Task: estimate the HSE06 result for CsRbHOI in #8 (remark: doubtful: the cells may differ in a second way, such as a distortion that only some of them made, so their differences needn't come from the stated change).
Answer: calculated bandgap 4.70 eV

Task: estimate the LDA result for Pb3Zn3Te4Se2 in #1.
Answer: calculated bandgap 0.51 eV

Task: estimate the MS2 result for wurtzite ZnS.
Answer: calculated bandgap 2.58 eV
In experiments on it, the band gap is 3.91 eV (2H, 2 K, gap at Gamma).

Q: What does HSE06 give for CrTiSi3C5 in #156 (biaxially strained by +0.5% in the (0001) plane)?
A: The calculated bandgap is 0.88 eV.

Task: estimate the r2SCAN+D3(BJ) result for α-Zn2V2O7 in #15 (shear strain of +2.25% between the [010] and [100] directions).
Answer: calculated bandgap 2.80 eV

Q: What does HSEsol give for A15 Cr3Pt in Pm-3n?
A: The calculated bandgap is 0.00 eV.

Task: estimate the HSE06 result for TaW2N3 in #186.
Answer: calculated bandgap 0.00 eV

Q: What does r2SCAN+rVV10 give for Ru2Al3 in I4/mmm (+2.25% shear strain between [100] and [001])?
A: The calculated bandgap is 0.00 eV.

Q: What does r2SCAN0 give for LiGaSTe in #9?
A: The calculated bandgap is 3.99 eV.

Task: estimate the r2SCAN result for Sc2InGaN4 in P2/m (+2.4% biaxial strain in the (001) plane, other dimensions held).
Answer: calculated bandgap 1.83 eV

Task: estimate the HSE06 result for K2ZrCl2I4 in #12.
Answer: calculated bandgap 2.73 eV

Q: What does BEEF-vdW give for Mn2AlB2 MAB phase (biaxially strained by +3% in the (001) plane)?
A: The calculated bandgap is 0.00 eV.
Experimentally, unstrained Mn2AlB2 (Cmmm) has a band gap of 0 eV (metallic, no gap).

Q: What does HSE06 give for AgHgInSe3 in #8?
A: The calculated bandgap is 0.33 eV.

Q: What does PBEsol give for Sn3Si5GeC3 in #8 (biaxially strained by -1.5% in the (001) plane)?
A: The calculated bandgap is 0.00 eV.

Task: estimate the HSE06 result for rock-salt MgSe in #225 (shear strain of +1.8% between the [110] and [001] directions).
Answer: calculated bandgap 2.56 eV
In experiments on unstrained MgSe (zincblende, F-43m), the band gap is 4.0 eV.

Task: estimate the PBEsol result for BaAg2SiTeS2Se in #8.
Answer: calculated bandgap 0.53 eV